Computed values

We ran r2SCAN on Mg1 S3 (space group No. 43) and found that its static permittivity is 9.6.
We ran GW (G₀W₀@r2SCAN) on Ho3TaO7 (space group C2221) (remark: 4f levels left out) and found that its calculated band gap is 5.75 eV.
When RbBr3 (space group C2/m) is calculated with r2SCAN, the energy of formation is -1.03 eV/atom. As measured, RbBr3 (Pnma) has a formation enthalpy of -100 kcal/mol (298 K).
We ran LDA on Hf4SbTe3 (space group P-6m2) and found that its density is 11.34 g/cm³ and its states at Fermi level is 0.41 per eV per atom.
When Hg2 Mg1 Se3 (space group No. 156) is calculated with optB86b-vdW, the volume is 28.7 Å³/atom.
We ran r2SCAN on Br3 Cl2 Na3 O4 (space group No. 12) (gap: HSE06, wavelength: 589, thickness: 500) and found that its calculated Kane energy of the transition across the least direct gap is 0.19 eV.
We ran r2SCAN+rVV10 on Cs2 F6 Pt1 (space group No. 164) and found that its highest vibration at Γ, without the longitudinal shift is 583 cm⁻¹, its frequency of the strongest infrared line is 559 cm⁻¹, its share of the strongest infrared line in the strength of all is 57 %, its strength of the strongest infrared line is 750 km/mol per formula unit and its strength per volume of all the infrared lines is 8.21 km/mol per Å³. In experiments on it, the highest zone-centre phonon is 590.7 cm⁻¹ (low-temperature Raman).
When CsK2Sb (space group Fm-3m) is calculated with r2SCAN, the energy of formation is -0.57 eV/atom.
We ran r2SCAN+rVV10 with independent particles and HSE06's gap, at 589 nm on Ga1 O1 (space group No. 61) and found that its birefringence at 589 nm, if that lies below the direct gap is 0.163 and its refractive index at 589 nm, if that lies below the direct gap is 2.06.
When C1 N1 O3 Ta1 (space group No. 7) is calculated with rev-vdW-DF2, the energy of formation is -1.71 eV/atom.
When ordered Mg₀.₁₂₅Zn₀.₈₇₅ (space group No. 187) is calculated with r2SCAN, for the best-conducting or the mean polarisation, the energy of the lowest plasmon for the best-conducting or the mean polarisation is 12.70 eV.
When Si2 Ta1 (space group No. 139) is calculated with r2SCAN, the energy of formation is -0.38 eV/atom. Measurements on Si2 Ta1 (P6222) find a formation enthalpy of -28 kcal/mol, or -0.405 eV/atom (approximate value).
When Na2W2O7 (space group Cmc21) (gap: G0W0) is calculated with G₀W₀@r2SCAN, the calculated least direct gap by G0W0, before the exciton is 4.15 eV.
We ran r2SCAN+rVV10 on CsKI2F4 (space group C2/m) and found that its field gradient Vzz at I is 205.19 10²¹ V/m², its asymmetry η of the gradient at I is 0.01 and its frequency of ¹²⁷I's highest NQR line is 1024.0 MHz.
We ran r2SCAN+rVV10 on H2 Li3 (space group No. 164) and found that its width of the clear window above the lowest plasmon is 0.55 eV, its width of the hyperbolic range of photon energy is 0.99 eV, its chroma C* is 45, its lightness L* is 47, its redness a* is 44 and its yellowness b* is 10.
We ran HSE06 on Ba1 S9 Zn8 (space group No. 115) and found that its calculated band gap is 2.59 eV.
When AuCu3-type YbIn₃ is calculated with r2SCAN, the phonon-limited resistivity at 300 K along the best direction in r2SCAN is 9.91 μΩ cm, the ratio of the highest to the lowest resistivity by direction in r2SCAN is 1, the phonon-limited resistivity at 77 K by Ziman's formula in r2SCAN is 2.10 μΩ cm, the rise of the phonon-limited resistivity with temperature at 300 K in r2SCAN is 0.343 % per K, the Drude lifetime of the electrons at 300 K is 17.5 fs and the plasma energy in r2SCAN is 5.31 eV.
We ran PBEsol on MgTl (space group R-3m) and found that its rise of pressure for each kelvin at fixed volume and 300 K by PBEsol is 3.36 MPa/K and its adiabatic warming under pressure at 300 K by PBEsol is 15.1 K/GPa.
When Rb1 S2 Sb1 (space group No. 2) is calculated with HSE06, the calculated band gap is 2.73 eV.
We ran r2SCAN on O5 Te1 Th1 (space group No. 71) and found that its net moment is 0.00 μB/atom.
We ran r2SCAN on Ga1 Sb3 Sr3 (space group No. 12) and found that its calculated band gap is 0.43 eV.
When Cu2ZnSnS4 (space group Pmn21) is calculated with r2SCAN, the share of the lattice thermal conductivity that is tunnelling between modes at 300 K by the Boltzmann equation in r2SCAN is 2 %, the ratio of the best direction's lattice thermal conductivity to the worst's at 300 K by the Boltzmann equation in r2SCAN is 1.15, the lattice thermal conductivity in its worst direction at 300 K by the Boltzmann equation in r2SCAN is 8.09 W/(m K), the mean width of the phonons, as a share of their frequency, at 300 K by the Boltzmann equation in r2SCAN is 2.0 %, the lattice thermal conductivity in its best direction at 300 K by the Boltzmann equation in r2SCAN is 9.31 W/(m K) and the free path beyond which half of the heat is carried at 300 K by the Boltzmann equation in r2SCAN is 191.8 nm.
We ran rev-vdW-DF2 on Au1 Br1 Cl2 (space group No. 15) and found that its energy of formation is -0.29 eV/atom.
When Ba3 F12 Li4 Sr1 (space group No. 229) is calculated with r2SCAN, the energy of formation is -3.78 eV/atom.